When α-titanium is calculated with vdW-DF-cx, the lowest optical phonon at the zone centre (negative if imaginary) is 128.2 cm⁻¹.
We ran r2SCAN meta-GGA on hexagonal Nb4VS8 (P63/mmc, no. 194) and found that its density of states within about 0.4 eV of the Fermi level is 0.267 states/eV per atom, its spin polarisation near the Fermi level is 22.81 % and its largest spin moment on one atom is 1.637 μB.
We ran GGA-PBE on Cs3NbAl2Ge3 (P-62m) and found that its density is 3.982 g/cm³, its mean distance to the nearest neighbour is 3.033 Å, its lattice constant a is 7.599 Å, its lattice constant c is 6.367 Å and its mean distance from the Ge site to its 3 nearest neighbours is 2.533 Å.
When hexagonal MgGa2SiO6 (P-6m2, no. 187) (at 3 GPa) is calculated with GW (G₀W₀@PBEsol), the computed smallest direct gap is 2.434 eV.
When orthorhombic AgCuHgI4 (P222, no. 16) is calculated with PET-MAD-S 1.6 (machine-learned potential), the energy of formation is -0.44 eV per atom.
Experimentally, unstrained Te (P3121) has a volume of 33.99 Å³/atom (diffraction). When trigonal tellurium (P3221, no. 154) (-0.5% uniaxial strain along [1-100]) is calculated with r²SCAN+D4, the volume is 34.5 Å³ per atom.
When Cr3CoPdNi (P4mm) is calculated with PET-OMat-S (machine-learned potential), the volume is 12.6 Å³ per atom.
Measurements on unstrained TlI (Cmcm) find a band gap of 2.8 eV. When NaCl-type thallous iodide (+1% biaxial strain in the (001) plane) is calculated with GW (G₀W₀@PBE), the computed band gap is 3.39 eV.
When rhombohedral ScGaSb2 (R-3m, no. 166) is calculated with optB88-vdW, the energy of formation is -0.32 eV per atom.
In the lab, ZnGeN2 (Pna21) shows a volume of 11.40 Å³/atom (diffraction). We ran PW91 on ZnGeN2 (R3m) and found that its volume is 12.1 Å³ per atom.
When NaBiZr2O6 (Pmm2) is calculated with HSE06@PBE, the computed band gap is 4.64 eV.
In experiments on unstrained MoSi2 (I4/mmm), the volume is 13.42 Å³/atom (diffraction). We ran TPSS on tetragonal moly disilicide (+2.4% uniaxial strain along [001]) and found that its volume is 13.6 Å³ per atom.